At the r²SCAN level, ordered Sn0.3Si0.7 in R3m ((0001) plane strained biaxially by -1.6%) shows a lowest zone-centre optic mode frequency (negative when imaginary) of 47.16 cm⁻¹.

According to optB86b-vdW, rutile MoO2 in P42/mnm has an electronic density of states at the Fermi level N(EF) of 0.578 states/eV per atom, a spin polarization P close to the Fermi level of 27.35 % and a largest local spin magnetic moment μ_spin of 1.690 Bohr magnetons.

According to PET-OMat-S+D3(BJ) (machine-learned potential), BiSbTe3 in P21/m has an atomic volume of 32.9 Å³/atom.

In experiments on unstrained WCl6 (hexagonal), the density is 3.52 g/cm³. At the r2SCAN+rVV10 level, WCl6 in Im-3m ((001) plane strained biaxially by -0.5%) shows a mass per unit volume of 2.801 g/cm^3, a nearest-neighbor distance averaged over all atoms of 2.288 Å, a shortest center-to-vertex distance in the W coordination polyhedron of 2.288 Å, a first-shell W bond distance (max.) of 2.289 Å and a strain component in the direction normal to (001) of -0.041 %.

In the lab, ZrTiO4 (alloy, Pbcn) shows a band gap of 3.65 eV (diffuse reflectance at room temperature). According to GW (G₀W₀@PBE), ZrTiO4 in Pc has a calculated min. direct gap of 4.761 eV.

At the DFT-LDA level, Ruddlesden–Popper Ba3Zr2O7 shows a calculated min. direct gap of 3.177 eV.

According to HSE06@PBE, InGa5N6 in Cm has a calculated min. direct gap of 2.219 eV.

According to BLYP, Al3PAs2 in Imm2 has a calculated band gap of 1.78 eV.